{"formula": "rutile germania", "case": "biaxially strained by +0.5% in the (001) plane", "xc": "AM05", "calculated E_gap [eV]": 0.87, "lab value": "unstrained GeO2 (rutile, P42/mnm): band gap 4.68 eV (10 K, optical absorption)"}
{"formula": "K2NiF4-type Ba2RuO4", "sg": "I4/mmm", "xc": "PBEsol", "calculated E_gap [eV]": 0.00}
{"formula": "orthorhombic AlB7N8", "sg": "Imm2, No. 44", "xc": "PBE+D3(BJ)", "calculated E_gap [eV]": 2.84}
{"formula": "trigonal Ga6AsN5", "sg": "P31m, No. 157", "xc": "HSE06@PBE", "calculated E_gap [eV]": 1.79}
{"formula": "monoclinic ordered Sn0.2Ge0.8Se0.2Te0.8", "sg": "Cm, No. 8", "case": "+2% (010) biaxial strain, out-of-plane dimension fixed", "xc": "PBEsol", "calculated E_gap [eV]": 0.24}
{"formula": "rhombohedral ordered InP0.8As0.2", "sg": "R3m, No. 160", "case": "sheared by +2.25% between the [0001] and [1-100] axes", "xc": "LAK", "calculated E_gap [eV]": 0.94}
{"formula": "α-CsSnI3", "sg": "Pm-3m", "xc": "HSE06@PBE", "calculated E_gap [eV]": 0.83}
{"formula": "hexagonal NbWCo6", "sg": "P-6m2, No. 187", "xc": "PBEsol", "calculated E_gap [eV]": 0.00}
{"formula": "trigonal WSiC2", "sg": "P3m1, No. 156", "case": "biaxially strained by -1.2% in the (10-10) plane", "xc": "PBEsol", "calculated E_gap [eV]": 0.00}
{"formula": "VPBr", "case": "ultrathin sheet, biaxially strained in plane by +1%", "xc": "HSE06", "remark": "doubtful: a missing or small moment may come from starting with too little spin, or none", "calculated E_gap [eV]": 0.00}
{"formula": "beta-silicon nitride", "case": "-1.6% axial strain in the [0001] direction", "xc": "HSE06@PBE", "calculated E_gap [eV]": 5.94, "lab value": "unstrained Si3N4 (amorphous): band gap 5.0 eV (stoichiometric)"}
{"formula": "CaZn3O4", "sg": "Amm2", "xc": "mBJ", "calculated E_gap [eV]": 3.16}
{"formula": "tetragonal scandium niobate", "sg": "P-4m2, No. 115", "xc": "rSCAN", "calculated E_gap [eV]": 2.26, "lab value": "ScNbO4 (P2/c): optical gap 4.8 eV (from a fit with excitons, not a Tauc plot, at room temperature, by diffuse reflectance, on a powder)"}
{"formula": "rhombohedral AgSbHf2O6", "sg": "R3, No. 146", "xc": "HSE06", "calculated E_gap [eV]": 4.20}
{"formula": "R-Nb2O5", "sg": "C2/m", "xc": "PBE+D3(BJ)", "remark": "doubtful", "calculated E_gap [eV]": 2.25, "lab value": "Nb2O5 (amorphous): band gap 3.4 eV"}
{"formula": "MgCdZn4O6", "sg": "P2/m", "case": "-1.6% biaxial strain in the (001) plane", "xc": "PBE", "calculated E_gap [eV]": 0.76}
{"formula": "rhombohedral Co2OS", "sg": "R-3m, No. 166", "case": "AFM stacking of FM (0001) layers", "xc": "PBEsol", "calculated E_gap [eV]": 0.00}
{"formula": "monoclinic ordered GaP0.5As0.5", "sg": "Cm, No. 8", "case": "-1.6% axial strain in the [001] direction", "xc": "HSE06@PBE", "calculated E_gap [eV]": 1.64, "lab value": "unstrained GaP0.5As0.5 (alloy, F-43m): band gap 2.05 eV"}
{"formula": "SnSi2Ge3", "sg": "I-4m2", "xc": "HSE06", "calculated E_gap [eV]": 0.75}
{"formula": "tetragonal ordered Sn0.5Ge0.5N", "sg": "I-42d, No. 122", "xc": "PBEsol", "calculated E_gap [eV]": 0.00}
{"formula": "tetragonal HgAl2S4", "sg": "P-42m, No. 111", "xc": "HSEsol", "calculated E_gap [eV]": 2.37}
{"formula": "thallium(I) oxide", "case": "ultrathin sheet, biaxially strained in plane by +1.5%", "xc": "HSE06@PBE", "calculated E_gap [eV]": 1.58}
{"formula": "monoclinic AgInCl4", "sg": "C2/m, No. 12", "case": "biaxially strained by -0.75% in the (100) plane", "xc": "HSE06", "calculated E_gap [eV]": 2.70}
{"formula": "yttrium chloride", "case": "ultrathin sheet", "xc": "LDA (VWN)", "calculated E_gap [eV]": 4.95}
{"formula": "hexagonal ordered Na0.5Li0.5S", "sg": "P63/mmc, No. 194", "xc": "PBEsol", "calculated E_gap [eV]": 1.27}
{"formula": "Ge2N2O", "sg": "Cmc21", "case": "+1% biaxial strain in the (100) plane", "xc": "PBE", "calculated E_gap [eV]": 2.50}
{"formula": "orthorhombic Rb2PtS2", "sg": "Immm, No. 71", "xc": "PBE", "calculated E_gap [eV]": 1.17}
{"formula": "monoclinic ordered KGeBr1.5I1.5", "sg": "Cm, No. 8", "xc": "PBEsol", "calculated E_gap [eV]": 0.58}
{"formula": "Sn2ZrTiO6", "sg": "R3m", "xc": "LAK", "calculated E_gap [eV]": 2.37}
{"formula": "orthorhombic Hf2Mo2CN", "sg": "Cmmm, No. 65", "case": "biaxially strained by +3% in the (010) plane", "xc": "r2SCAN", "calculated E_gap [eV]": 0.00}
{"formula": "GeSi2O6", "sg": "C2", "case": "-1.5% biaxial strain in the (001) plane", "xc": "vdW-DF2", "calculated E_gap [eV]": 4.69}
{"formula": "Hf3ZrO8", "sg": "P1", "case": "+1.5% biaxial strain in the (001) plane", "xc": "GLLB-SC", "calculated E_gap [eV]": 7.08}